Within PET-OMat-S (machine-learned potential), ZnGa2S4 (Cccm) is found to have a mean atomic volume of 20 Å³/atom.
AgCrSeTe (R3m) (+1.5% biaxial strain in the (0001) plane) was studied in LDA, where its mean atomic volume equals 22 Å³/atom.
CuC2N2S2 (P-1) was studied in PBE+D3(BJ), where its mean atomic volume equals 17 Å³/atom. As measured, CuC2N2S2 (P-1) has a volume of 17.25 Å³/atom (300 K, diffraction).
Within PBE, Al2GaNP2 (P3m1) (at 1.5 GPa) is found to have a mean atomic volume of 17 Å³/atom.
Within MACE-MPA-0 (machine-learned potential), CaSnTi2O6 (Amm2) is found to have a mean atomic volume of 13 Å³/atom.
Within SevenNet-0 (machine-learned potential), PdPtNi2 (Pmm2) is found to have a mean atomic volume of 13 Å³/atom.
Within PBEsol, TaTeF2 (P4/mmm) is found to have a mean atomic volume of 22 Å³/atom.
Within PET-OMat-S (machine-learned potential), Ni4Si3Ge (Pm) is found to have a mean atomic volume of 12 Å³/atom.